First-principles data

cubic Pd2MnSn (Fm-3m, #225)
functional: DFT (LDA)
spin moment of Mn: 3.71 μB
observed: ordered moment = 4.2 μB (for Mn)

B1 lithium fluoride
functional: HSE06+D3
lattice constant a: 3.937 Å
observed: a = 4.02 Å

Pd2Si (P-62m)
functional: MACE-MPA-0 (a learned potential that was trained on PBE), at its own relaxed structure and not DFT's
volume: 14.5 Å³/atom
observed: volume = 13.94 Å³/atom (diffraction)

monoclinic gallium(II) telluride (C2/m, #12)
functional: rev-vdW-DF2
longitudinal speed of sound: 2.82 km/s
transverse speed of sound: 1.65 km/s
Debye temperature: 166 K
observed: Debye temperature = 158 K (monoclinic)

PbAlO(BO3) (Pnma)
functional: r²SCAN+rVV10, corrected for spin-orbit coupling
energy of formation: -2.54 eV/atom

zincblende manganese monosulfide
functional: BEEF-vdW
calculated band gap: 1.53 eV

monoclinic Li2MoO3(TeO3) (P21/c, #14)
functional: LAK
lattice constant a: 5.427 Å
lattice constant b: 13.254 Å
lattice constant c: 8.451 Å
cell angle β: 124.33 degrees

K4Ge(P2S6)2 (C2/c)
functional: BEEF-vdW
lattice constant a: 12.647 Å
lattice constant b: 8.067 Å
lattice constant c: 23.819 Å
cell angle β: 100.89 degrees